DFT results

Within DSH+SOC, Hf2SnS4Se2 (P3m1) is found to have a theoretical largest spacing between adjacent energy levels near the Fermi level of 1.406 eV and a theoretical energy separation between the highest filled and lowest empty states of 1.406 eV.
Within WC, ilmenite-type LiNbO3 is found to have a theoretical largest spacing between adjacent energy levels near the Fermi level of 3.912 eV and a theoretical energy separation between the highest filled and lowest empty states of 3.912 eV. Experiment gives LiNbO3 (R3c) a band gap of 4.0 eV (approximate).
A neutral As-on-P antisite (site 2 of 2) in GaAl6P4As3 (Imm2) (28-atom cell) was studied in DD-RSH-CAM, where its theoretical largest spacing between adjacent energy levels near the Fermi level equals 1.922 eV and its theoretical energy separation between the highest filled and lowest empty states equals 1.922 eV.
Within HSE06 hybrid DFT, a cadmium-for-zinc substitution in orthorhombic Cu2ZnSnS4 (Pmn2_1) (1 of 4 replaced) (remark: doubtful) is found to have a theoretical largest spacing between adjacent energy levels near the Fermi level of 1.206 eV.
Within DD-RSH-CAM, monoclinic Sr3In2As4 (C2/m) is found to have a theoretical largest spacing between adjacent energy levels near the Fermi level of 0.858 eV and a theoretical energy separation between the highest filled and lowest empty states of 0.858 eV.
A neutral vacant gadolinium site (site 1 of 2) in triclinic Gd2V2O7 (P-1) (44-atom host supercell) was studied in HSE06 hybrid DFT (remark: not the ground state), where its theoretical largest spacing between adjacent energy levels near the Fermi level equals 1.481 eV, its theoretical energy separation between the highest filled and lowest empty states equals 0.991 eV, its net μ_spin per cell equals 54 μ_B and its largest local spin magnetic moment μ_spin equals 6.932 μ_B.
A neutral P vacancy in Ba4PBiO (I4mm) (35-atom cell) was studied in DFT (PBEsol), where its theoretical largest spacing between adjacent energy levels near the Fermi level equals 0.306 eV and its theoretical energy separation between the highest filled and lowest empty states equals 0.000 eV.
Within HSE06 hybrid DFT, a gallium-for-zinc substitution (site 1 of 2) in orthorhombic MgZn4O5 (Immm) (1 of 20 replaced) is found to have a theoretical largest spacing between adjacent energy levels near the Fermi level of 2.798 eV and a theoretical energy separation between the highest filled and lowest empty states of 0.000 eV. Experimentally, Mg0.2Zn0.8O (wurtzite, P63mc) has a band gap of 3.58 eV (film, 300 K, UV-Vis transmittance and reflectance).
Within DFT-LDA, a neutral zinc-on-cadmium antisite defect in monoclinic CdSnZnO3 (P2_1/m) (24-atom host supercell) is found to have a theoretical largest spacing between adjacent energy levels near the Fermi level of 0.351 eV and a theoretical energy separation between the highest filled and lowest empty states of 0.351 eV.
A magnesium-for-copper substitution in rhombohedral Cu3NbS3Se (R3m) (1 of 12 replaced) was studied in r2SCAN meta-GGA, where its theoretical largest spacing between adjacent energy levels near the Fermi level equals 1.408 eV and its theoretical energy separation between the highest filled and lowest empty states equals 0.000 eV.
Within HISS, orthorhombic BaCaSn2O6 (Pmn2_1) is found to have a theoretical largest spacing between adjacent energy levels near the Fermi level of 4.336 eV and a theoretical energy separation between the highest filled and lowest empty states of 4.336 eV.
A neutral Pb vacancy in PbSeO4 (P21/c) (24-atom cell) was studied in HSEsol, where its theoretical largest spacing between adjacent energy levels near the Fermi level equals 2.620 eV and its theoretical energy separation between the highest filled and lowest empty states equals 1.496 eV. In the lab, undoped PbSeO4 (P21/c) shows a band gap of 4.3 eV (powder, diffuse reflectance).
Within r2SCAN meta-GGA, a tin-for-mercury substitution in cinnabar-type HgSe (P3_221) (1 of 12 replaced) is found to have a theoretical largest spacing between adjacent energy levels near the Fermi level of 0.409 eV and a theoretical energy separation between the highest filled and lowest empty states of 0.409 eV. Measurements on undoped HgSe (F-43m) find a band gap of 0.0 eV (zero-gap material).
Within HSE06 hybrid DFT, a neutral vacant thallium site in rhombohedral Na2AgTlF6 (R3) (40-atom host supercell) is found to have a theoretical largest spacing between adjacent energy levels near the Fermi level of 2.097 eV, a theoretical energy separation between the highest filled and lowest empty states of 2.097 eV, a net μ_spin per cell of 3 μ_B and a largest local spin magnetic moment μ_spin of 0.606 μ_B.
Within mBJ, a mercury-for-silver substitution in alpha-AgGaO2 (R-3m) (7.69% Hg doping) (remark: doubtful) is found to have a theoretical largest spacing between adjacent energy levels near the Fermi level of 1.143 eV. In experiments on undoped AgGaO2 (3-layer polytype, R-3m), the band gap is 2.5 eV (powder, diffuse reflectance).
A titanium-for-scandium substitution in tetragonal RbScO2 (I-42d) (1 of 8 replaced) was studied in DD-PBE0, where its theoretical largest spacing between adjacent energy levels near the Fermi level equals 3.400 eV, its theoretical energy separation between the highest filled and lowest empty states equals 3.036 eV, its net μ_spin per cell equals 1 μ_B and its largest local spin magnetic moment μ_spin equals 0.622 μ_B.
A neutral Cu vacancy (site 1 of 3) in Cu2InAlO4 (C2/m) (32-atom cell) was studied in B3LYP, where its theoretical largest spacing between adjacent energy levels near the Fermi level equals 2.029 eV, its theoretical energy separation between the highest filled and lowest empty states equals 0.244 eV, its net μ_spin per cell equals 1 μ_B and its largest local spin magnetic moment μ_spin equals 0.295 μ_B.
Within HSE06 hybrid DFT, cubic NaBaHgBi (F-43m) is found to have a theoretical largest spacing between adjacent energy levels near the Fermi level of 1.090 eV and a theoretical energy separation between the highest filled and lowest empty states of 1.090 eV.
GaPSSe3 (P1) was studied in r2SCAN0, where its theoretical largest spacing between adjacent energy levels near the Fermi level equals 3.568 eV and its theoretical energy separation between the highest filled and lowest empty states equals 3.568 eV.
A bromine-for-chlorine substitution in cubic Fr2AgInCl6 (Fm-3m) (1 of 24 replaced) was studied in optB88-vdW, where its theoretical largest spacing between adjacent energy levels near the Fermi level equals 0.900 eV and its theoretical energy separation between the highest filled and lowest empty states equals 0.900 eV.
A phosphorus-for-oxygen substitution (site 3 of 5) in monoclinic MgCrO4 (C2/m) (1 of 32 replaced) was studied in HSE06 hybrid DFT, where its theoretical largest spacing between adjacent energy levels near the Fermi level equals 2.051 eV, its theoretical energy separation between the highest filled and lowest empty states equals 2.051 eV, its net μ_spin per cell equals 3 μ_B and its largest local spin magnetic moment μ_spin equals 0.844 μ_B.
Within r2SCAN meta-GGA, a neutral vacant gallium site (site 6 of 6) in rhombohedral InGa6P7 (R3m) (42-atom host supercell) (remark: doubtful: the moment doesn't fit the electron count, so bands are partly filled on this k-mesh) is found to have a theoretical largest spacing between adjacent energy levels near the Fermi level of 0.798 eV and a theoretical energy separation between the highest filled and lowest empty states of 0.000 eV.
S substituting for O in scheelite-type YVO4 (I41/a) (1 in 16) was studied in HSE06 hybrid DFT, where its theoretical largest spacing between adjacent energy levels near the Fermi level equals 2.906 eV and its theoretical energy separation between the highest filled and lowest empty states equals 2.906 eV. When undoped YVO4 (I41/amd) is measured, the band gap is 3.8 eV.
Sb substituting for Sn in ZnAl2SnO6 (R3) (1 in 4) was studied in HSE06 hybrid DFT, where its theoretical largest spacing between adjacent energy levels near the Fermi level equals 2.458 eV, its theoretical energy separation between the highest filled and lowest empty states equals 1.072 eV, its net μ_spin per cell equals 1 μ_B and its largest local spin magnetic moment μ_spin equals 0.197 μ_B.